Calculated properties

[r2SCAN+SOC] orthorhombic Al1 N2 Sc1 in Pmc2_1: r2SCAN gap with the coupling = 3.42 eV
[r2SCAN+SOC] C6H6S6 in P21/c: r2SCAN gap with the coupling = 2.51 eV
[r2SCAN+SOC] orthorhombic Al1 As2 Rb3 in Ibam: r2SCAN gap with the coupling = 0.75 eV
[r2SCAN+SOC] orthorhombic magnesium germanium nitride in Pna2_1: r2SCAN gap with the coupling = 3.35 eV [experiment: MgGeN2 (Pna21): band gap = 4.28 eV (film, optical transmittance)]
[r2SCAN+SOC] monoclinic Li1 Se3 Sr1 Y1 in C2/m: r2SCAN gap with the coupling = 1.65 eV
[r2SCAN+SOC] CsTaV2O8 in P21/m: r2SCAN gap with the coupling = 3.12 eV
[r2SCAN+SOC] Cd4Se3S in Pmn21: r2SCAN gap with the coupling = 1.17 eV
[r2SCAN+SOC] orthorhombic F2 O1 Rb4 in Pbam: r2SCAN gap with the coupling = 2.10 eV